In experiments on Sc2O3 (Ia-3), the volume is 11.92 Å³/atom (diffraction). When Sc2O3 (scandium oxide) (R-3c, No. 167) is calculated with DFT (r2SCAN), the volume is 11.8 Å³ per atom.

When KAlTe2 (P42/m, No. 84) is calculated with hybrid DFT (HSE06), the volume is 49.7 Å³ per atom.

We ran BEEF-vdW on TiCo (Pm-3m, No. 221) (-1% (110) biaxial strain) and found that its volume is 13.2 Å³ per atom.

We ran DFT (PBEsol) on MgIn2GeN4 (I-42m) and found that its volume is 13.6 Å³ per atom.

We ran rVV10 on CTe2 (Pbcn) (-2.4% biaxial strain in the (001) plane) and found that its volume is 32.8 Å³ per atom.

We ran HSE06+D3(BJ) on C22H25Br2NO2S2Ge (P-1, No. 2) and found that its volume is 11.1 Å³ per atom.

We ran DFT (PBEsol) on Al3Cu3SeS5 (P31m, No. 157) and found that its volume is 16.6 Å³ per atom.

When MgHfO3 (R-3) is calculated with DFT (PBEsol), the volume is 11.3 Å³ per atom.

When Mg4Sn3 (Immm, No. 71) (under 1.5 GPa) is calculated with DFT-LDA, the volume is 22.2 Å³ per atom.

When BiAsTe3 (P21/m, No. 11) is calculated with DFT (r2SCAN), the volume is 34.0 Å³ per atom.

We ran PET-OMat-S (machine-learned potential) on Sr2UCdO6 (Fm-3m, No. 225) and found that its volume is 16.0 Å³ per atom.

We ran DFT (PBEsol) on AuPd4Sb (R-3m, No. 166) and found that its volume is 18.6 Å³ per atom.

We ran DFT (PBEsol) on Mg4SSe2Te (C222, No. 21) (under uniaxial strain of +1.6% in the [001] direction) and found that its volume is 26.8 Å³ per atom.

We ran hybrid DFT (HSE06) on In2Ga5P6Sb (R3m) and found that its volume is 23.0 Å³ per atom.

We ran hybrid DFT (HSE06) on UIr2Ge2 (I4/mmm, No. 139) (remark: not the ground state; doubtful) and found that its volume is 18.0 Å³ per atom.

When YPdAu4 (Cmcm, No. 63) is calculated with SevenNet-0 (machine-learned potential) (remark: doubtful: it relaxed to a cell whose proportions differ from the given one's by over 8%), the volume is 19.3 Å³ per atom.

When Sc3BiO (Pm-3m, No. 221) is calculated with hybrid DFT (HSE06), the volume is 18.0 Å³ per atom.

When V11Ir (Immm) is calculated with DFT (r2SCAN), the volume is 13.2 Å³ per atom.

Experimentally, unstrained Bi2Se2Te (R-3m) has a volume of 29.43 Å³/atom (diffraction). When skippenite (Bi2Se2Te) (+4.5% (11-20) biaxial strain) is calculated with rev-vdW-DF2, the volume is 32.9 Å³ per atom.

We ran DFT (r2SCAN) on Hf3Rh2CoAl3 (P-62m, No. 189) and found that its volume is 16.2 Å³ per atom.

When TaVO4 (Pmc21, No. 26) is calculated with r2SCAN-L, the volume is 12.2 Å³ per atom.

We ran HSE12s on Ta3Mo5 (P4/mmm) and found that its volume is 16.2 Å³ per atom.

When In5GaP4Sb2 (Pmm2) (+0.8% biaxial strain in the (010) plane) is calculated with MACE-MPA-0 (machine-learned potential), the volume is 28.7 Å³ per atom.

We ran r2SCAN+rVV10 on MgZn2Cl6 (C2/m, No. 12) (-0.75% (001) biaxial strain) and found that its volume is 21.2 Å³ per atom.

When VNi6Ge6 (P6/mmm) is calculated with DFT (r2SCAN), the volume is 12.9 Å³ per atom.

When SmAgPb (P63mc, No. 186) is calculated with DFT (PBEsol), the volume is 25.5 Å³ per atom.

When Mn6GaGe (P-6m2, No. 187) is calculated with DFT (r2SCAN), the volume is 14.2 Å³ per atom.

When Sr2Pt4Si3 (I-4m2) is calculated with PET-OMat-S (machine-learned potential), the volume is 19.9 Å³ per atom.

We ran rev-vdW-DF2 on ZrNb2ReS8 (P3m1) and found that its volume is 19.6 Å³ per atom.

We ran DFT (PBEsol) on Ti2Cr6C4AsP3 (Cm, No. 8) and found that its volume is 10.8 Å³ per atom.

We ran GFN1-xTB (tight binding) on NiCo3Si8 (Cmmm, No. 65) (-0.8% (001) biaxial strain) and found that its volume is 13.8 Å³ per atom.

We ran MACE-MPA-0 (machine-learned potential) on AgAuIn4 (P-6m2, No. 187) and found that its volume is 23.9 Å³ per atom.